DFT results

* copper indium aluminum sulfide CuInAl₄S₈ (R3m): r²SCAN bulk modulus B 92 GPa
* SrRh4As3 (Pnma): r²SCAN bulk modulus B 110 GPa
* Tb₂NiIr intermetallic (P2₁/m): r²SCAN bulk modulus B 96 GPa
* SrCa(CO₃)₂ (P2₁/m): r²SCAN bulk modulus B 71 GPa
* copper molybdenum oxide Cu₂MoO₄ (C2/c): r2SCAN+rVV10 bulk modulus B 76 GPa
* Sc6Au5Zn (Cmmm): r²SCAN bulk modulus B 108 GPa
* SrLa8Hf15Ir16 (P-4m2): PBEsol bulk modulus B 133 GPa
* manganese selenide Mn₂Se₃ (R3̄): r²SCAN bulk modulus B 46 GPa
* calcium hexaboride (Pm3̄m): PBEsol bulk modulus B 154 GPa; vs experiment: bulk modulus = 170 GPa (powder, synchrotron XRD in a diamond anvil cell at room temperature)
* Tm7TiTa8C16 (P-1): r²SCAN bulk modulus B 234 GPa
* molybdenum nickel phosphide Mo₂NiP (I4̄2m): r²SCAN bulk modulus B 237 GPa
* calcium tantalum oxynitride (Pmc2₁): r2SCAN+rVV10 bulk modulus B 178 GPa
* BaPb2Br6 (P-31m): r2SCAN+rVV10 bulk modulus B 22 GPa
* lutetium niobium chromium carbide Lu₇Nb₈CrC₁₆ (P1̄): PBEsol bulk modulus B 228 GPa
* Sc₁₀Ge₃Te₃ (P6̄2m): r²SCAN bulk modulus B 82 GPa
* potassium strontium bismuth oxide KSrBi₂O₆ (I4̄2m): r²SCAN bulk modulus B 118 GPa
* scandium silicide Sc₃Si₂ (P4/mbm): r2SCAN+rVV10 bulk modulus B 97 GPa
* FeCo₂ intermetallic (I4/mmm): r²SCAN bulk modulus B 200 GPa
* hafnium chromium carbide Hf₂Cr₂C₃ (C2/m): r2SCAN+rVV10 bulk modulus B 194 GPa
* PSBr (P2₁/c): r2SCAN+rVV10 bulk modulus B 12 GPa
* La₃Cu₁₁ intermetallic (Immm): r2SCAN+rVV10 bulk modulus B 94 GPa
* SiS₄O₁₄ (P2₁/c): r²SCAN bulk modulus B 4 GPa
* Ca₂NiCoSi₄O₁₂ (C2): r2SCAN+U bulk modulus B 122 GPa
* barium cobalt oxide Ba₃Co₁₀O₁₇ (R3̄m): r2SCAN+rVV10 bulk modulus B 130 GPa
* TaVC2 (R-3m): r²SCAN bulk modulus B 289 GPa
* LaNiB3O7 (Cmme): r2SCAN+U+rVV10 bulk modulus B 212 GPa
* strontium lanthanum vanadium oxide Sr₃LaV₃O₁₀ (P4/mmm): r²SCAN bulk modulus B 177 GPa
* samarium cobalt boride SmCoB (P4/nmm): r²SCAN bulk modulus B 86 GPa
* Ge₅Se₆ (C2/m): r2SCAN+rVV10 bulk modulus B 48 GPa
* barium silver tin sulfide BaAg₂SnS₄ (I222): r2SCAN+rVV10 bulk modulus B 43 GPa
* FeIr₃ intermetallic (I4/mmm): r²SCAN bulk modulus B 312 GPa
* lanthanum aluminum telluride La₂AlTe (Cmcm): r2SCAN+rVV10 bulk modulus B 55 GPa